Computed values

| crystal | symmetry | case | functional | remark | result | experimental value |
|---|---|---|---|---|---|---|
| tetragonal Al5 Co1 Ru4 | P4/mmm | - | optB88-vdW | - | energy of formation -0.6 eV/atom | - |
| rhombohedral C2 Si1 Ti1 | R3m | under uniaxial strain of -0.5% in the [0001] direction | PBEsol | - | energy relative to the unstrained cell 0.325 meV/atom; uniaxial stress, positive in tension -1.640 GPa | - |
| cubic Mn1 O1 Zr3 | Pm3̄m | - | PBEsol+U | - | density of states within about 0.2 eV of the Fermi level 0.987 states/eV per atom; spin polarisation near the Fermi level -35.05 %; largest spin moment on one atom 4.526 μB | - |
| NiAs-type VP | P6₃/mmc | relaxed from the NiAs structure type | HSE06 | - | theoretical band gap 0.0 eV | - |
| tetragonal Ge1 Hf1 Se1 | P4/nmm | - | LDA | - | volume 18 Å³/atom | volume = 18.61 Å³/atom (diffraction) |
| tetragonal Gd1 O1 Se2 Te1 | P4/nmm | strained +3.6% in shear between [100] and [001] | r2SCAN | without LO-TO splitting | top optical phonon 454 cm-1 | - |
| tetragonal Cr1 V5 | P4/mmm | - | LDA+SOC | - | density of states within about 0.2 eV of the Fermi level 1.530 states/eV per atom | - |
| PtPd2Ga | Fmmm | - | r2SCAN | - | electron-phonon coupling constant λ 0.493; electrons' mean free path at 300 K 7.572 nm | - |
| trigonal Ni1 Pb2 Pt1 | P3̄m1 | - | HSE06 | - | theoretical band gap 0.0 eV | - |
| monoclinic Al1 Au3 Ga2 O6 | C2/m | - | PBEsol | - | elastic Debye temperature 371.0 K | - |
| tetragonal Co2 Ge2 Sr1 | I4/mmm | - | HSE06 | - | volume 17 Å³/atom | - |
| rhombohedral Cu3 Mg2 Ni1 | R3̄m | - | PBEsol | - | elastic constant C33 198.9 GPa; elastic constant C44 48.15 GPa; Drude plasma energy (mean over directions) 5.174 eV; Drude plasma energy (in the basal plane) 5.447 eV; Drude plasma energy (along c) 4.580 eV; resistivity times mean free path, ρλ (mean over directions) 12.10 10⁻¹⁶ Ω m² | - |
| cubic ordered Hf₀.₂₅Zr₀.₇₅N | Pm3̄m | - | HISS | - | theoretical band gap 0.0 eV | - |
| triclinic ordered MgSn₀.₅Ge₀.₅As₁.₅P₀.₅ | P1 | - | r2SCAN | - | volume 25 Å³/atom | - |
| Mo5S6Se4 | Cm | - | HSE06+D3(BJ) | - | theoretical smallest direct gap 2.028 eV; hole mass (harmonic mean over directions) 0.749 m_e | - |
| monoclinic Nb2 S5 | C2/m | - | r2SCAN | doubtful: it relaxed to a cell whose proportions differ from the given one's by over 8%; without LO-TO splitting | top optical phonon 556 cm-1 | - |
| Sr2K2NiO2S2 | I4/mmm | - | r2SCAN+rVV10 | - | density of states within about 0.2 eV of the Fermi level 0.122 states/eV per atom; spin polarisation near the Fermi level -61.02 %; largest spin moment on one atom 1.598 μB | - |
| tetragonal Cu2 Pd5 Pt1 | I4/mmm | - | HSE06 | - | density of states within about 0.4 eV of the Fermi level 0.608 states/eV per atom; highest zone-centre vibration of the computed cell 253.6 cm⁻¹; energy of mixing from Pd3Cu and Pt3Cu in the Pm-3m structure -5.380 meV/atom | - |
| tetragonal ordered Hf₀.₇₅Ti₀.₂₅C | P4/mmm | - | SCAN | - | density of states within about 0.2 eV of the Fermi level 0.129 states/eV per atom | - |
| tetragonal B1 Cu2 In1 S4 | I4̄ | - | LDA | doubtful: it includes the strain energy of another functional's geometry | energy of formation -0.5 eV/atom | - |
| tetragonal Ba1 Li2 O4 Ti1 | I4̄2m | - | rigid-ion Morse (force field) | without LO-TO splitting | top optical phonon 739 cm-1 | - |
| trigonal Bi1 K3 O9 Ta2 | P3̄m1 | +0.75% isotropic strain within the (0001) plane | HISS | - | volume 13 Å³/atom | - |
| La4RuIr | Cmmm | - | r2SCAN | - | lattice constant a 9.546 Å; lattice constant b 9.592 Å; lattice constant c 4.312 Å; density 7.140 g/cm³; mean distance to the nearest neighbour 2.862 Å | - |
| monoclinic F1 H1 Na1 | C2/m | - | PBEsol+D4 | without LO-TO splitting | top optical phonon 4040 cm-1 | - |
| rhombohedral Al1 As1 P1 Sc1 | R3m | -0.5% isotropic strain within the (112̄0) plane | PBEsol | without LO-TO splitting | top optical phonon 417 cm-1 | - |
| cubic Ge1 Mg2 O4 | Fd3̄m | - | vdW-DF2 | - | lowest optical phonon at the zone centre (negative if imaginary) 198.4 cm⁻¹ | - |
| tetragonal Cd1 In4 La1 | P4/mmm | - | SCAN | - | density of states within about 0.2 eV of the Fermi level 0.565 states/eV per atom | - |
| AgRhCuSi | F-43m | - | r2SCAN-L | - | density of states within about 0.2 eV of the Fermi level 0.475 states/eV per atom; mean Fermi velocity 7.018 10⁵ m/s | - |
| cubic H6 Na1 Os1 Y1 | F4̄3m | at a pressure of 8 GPa | HISS | - | theoretical smallest direct gap 4.954 eV | - |
| monoclinic As2 Cd2 O7 | C2/c | - | MACE-MPA-0 (machine-learned potential) | - | energy of formation -1.4 eV/atom | - |
| trigonal Mn1 S4 Se2 W2 | P3m1 | - | rVV10 | not the ground state | net moment 0.1 μB/atom | - |
| MnAu2 | I4/mmm | - | vdW-DF-cx | - | theoretical band gap 0.0 eV | - |